Computed values

crystal & symmetry & case & expt. & functional & remark & result \\
\hline
Sn$_{3}$SSe$_{5}$ & Cm, monoclinic & atomically thin sheet, 4 monolayers & - & LDA & - & harmonic mean of the directional hole effective masses 0.368 mₑ \\
LiScTe$_{4}$(001) & P2$_{1}$/c, monoclinic & 3.5 Å thin film & - & PBEsol & - & conduction band minimum below the vacuum level 4.62 eV \\
ordered In$_{0.75}$Ga$_{0.25}$P & P-43m, cubic & Te substitutional on P, with 12.5% tellurium & - & r²SCAN & - & unit cell dimension a 5.901 Å; ⟨d⟩ from the doped site to its 4 NNs 2.821 Å; change in cell volume per atom 5.820 % \\
ScGeSbTe$_{4}$ & R3m, rhombohedral & In substitutional on Ge, 1 in every 4 substituted & - & LDA & doubtful: it includes the strain energy of another functional's geometry & substitution energy -0.46 eV \\
wurtzite aluminium phosphide & - & - & AlP (F-43m): band gap 2.5 eV & HSE06 & - & calculated max. energy gap near E$_{F}$ 2.765 eV; calculated energy separation between the highest filled and lowest empty states 2.765 eV \\
Mg2MnSe3 & C2/m & Cl substituting for Se (site 2 of 2), 1 in 18 & - & PBEsol & - & substitution energy 0.36 eV \\
rutile titania & P4$_{2}$/mnm, tetragonal & - & volume 10.39 Å³/atom (300 K, diffraction) & PBEsol & - & mean atomic volume 10.4 Å³ per atom \\
2H epsilon-gallium(II) selenide & - & In substitutional on Ga (site 1 of 2), 1 in every 16 substituted & undoped GaSe (P-6m2): band gap 2.03 eV (300 K, quoted from Bube 1960) & HSE03 & - & calculated max. energy gap near E$_{F}$ 1.406 eV; calculated energy separation between the highest filled and lowest empty states 1.406 eV \\
MgCd$_{4}$ZnSe$_{6}$ & Pm, monoclinic & - & - & LDA & - & mean atomic volume 26.0 Å³ per atom \\
nickeline (nickel arsenide) & P6$_{3}$/mmc, hexagonal & (11-20) face, 3.6 Å thin film & - & PBE & - & surface energy 0.54 J m⁻² \\
GaS & R-3m & sheet, 1 layer & - & r2SCAN+D3(BJ) & doubtful: it includes the strain energy of another functional's geometry & ΔE$_{f}$ -0.77 eV per atom \\
NbW$_{2}$MoSe$_{8}$ & Pmm2, orthorhombic & - & - & r2SCAN+D3(BJ) & - & DOS near E$_{F}$ (about ±0.4 eV) 0.260 states/eV per atom \\
ScB$_{2}$ (scandium diboride) & - & (11-20)-oriented film, ≈11-Å-thick layer & - & PBEsol & - & work function φ 3.74 eV \\
TaMoSe$_{4}$ & P-6m2, hexagonal & Cl substitutional on Se (next to 3 Ta), 1 in every 16 substituted & - & optB86b-vdW & - & DOS near E$_{F}$ (about ±0.4 eV) 0.251 states/eV per atom \\
ordered Zr$_{0.5}$Ti$_{0.5}$Se$_{2}$ & P2/m, monoclinic & atomically thin sheet, 1-layer slab & - & LDA & - & ΔE$_{f}$ -1.20 eV per atom \\
TaW$_{3}$Si$_{8}$ & Pmmm, orthorhombic & - & - & PBE & - & DOS near E$_{F}$ (about ±0.4 eV) 0.214 states/eV per atom \\
anti-rutile dititanium nitride & - & neutral Ti vacancy, titanium-rich, 24 atoms/cell & - & SevenNet-0 (machine-learned potential) & - & energy of formation 3.45 eV \\
Cs$_{6}$Cl$_{5}$Br & Cmmm, orthorhombic & neutral Cl vacancy (site 2 of 3), 24 atoms per supercell & - & WC & doubtful & total spin moment m$_{s}$ of the cell 0.001 μ_B; maximum site-projected spin moment 0.000 μ_B \\
Ca3AsCl3 & Pm-3m & O substituting for Cl, 1 in 12 & - & HSE06 & - & calculated max. energy gap near E$_{F}$ 2.939 eV; calculated energy separation between the highest filled and lowest empty states 0.000 eV \\
C49 hafnium disilicide & Cmcm, orthorhombic & neutral Si vacancy (next to 6 Hf and 2 Si), 30 atoms per supercell & - & WC & - & DOS near E$_{F}$ (about ±0.4 eV) 0.239 states/eV per atom \\
KTiS$_{2}$(11-20) & R-3m, rhombohedral & 3.7 Å thin film & - & SevenNet-l3i5 (machine-learned potential) & - & surface energy 0.16 J m⁻² \\
Al2NP & P3m1 & (11-20) surface, 8.7 Å film & - & LDA & - & ionization potential (IP) 5.12 eV \\
In$_{4}$CN$_{3}$ & Pm-3m, cubic & neutral N-on-C antisite, 32-atom supercell, referenced to the pure elements & - & SevenNet-l3i5 (machine-learned potential) & - & energy of formation -2.43 eV \\
CoNiAl2 & P4/mmm & (110) surface, 4.0 Å film & - & r²SCAN & - & avg. NN distance r$_{NN}$ 2.449 Å; extent of the slab's atomic coordinates along the surface normal 2.121 Å; minimum atomic pair distance r$_{min}$ 2.447 Å \\